HSE06@PBE predicts that body-centered tetragonal ZnO has a theoretical energy band gap of 2.58 eV. When ZnO (wurtzite, P63mc) is measured, the band gap is 3.2 eV.

PBE0 gives Hf2 La1 Na1 O6 (P4/mmm) (pressure: 12 GPa) a theoretical energy band gap of 6.02 eV.

DFT (PBEsol) predicts that Cr5 N12 Ta5 (P321) has a net spin moment of 0.32 μB per atom.

PET-OMat-S (machine-learned potential) gives S2 Se2 Te1 Zn5 (I-4m2) (remark: without LO-TO splitting) a highest Γ-point phonon frequency of 289 cm^-1.

DFT (PBEsol) gives CuInI4 (R-3m) a mean atomic volume of 33.4 Å3/atom.

DFT (PBEsol) gives BaTiO3 (Amm2) (-0.8% biaxial strain in the (001) plane) a mean atomic volume of 12.7 Å3/atom. Experimentally, unstrained BaTiO3 (Amm2) has a volume of 12.87 Å³/atom (diffraction).

PET-OMat-S (machine-learned potential) predicts that an isolated sheet of Ga1 Se1 (in-plane ε<sub>xx</sub> = ε<sub>yy</sub> = +2%) has a strain energy per atom of 6.368 meV atom⁻¹ and a mean in-plane stress (σ<sub>xx</sub> + σ<sub>yy</sub>)/2 (negative in compression) of 1.536 N/m.

DFT (PBEsol) predicts that F1 N1 Nb1 (Cmmm) (remark: without LO-TO splitting) has a highest Γ-point phonon frequency of 830 cm^-1.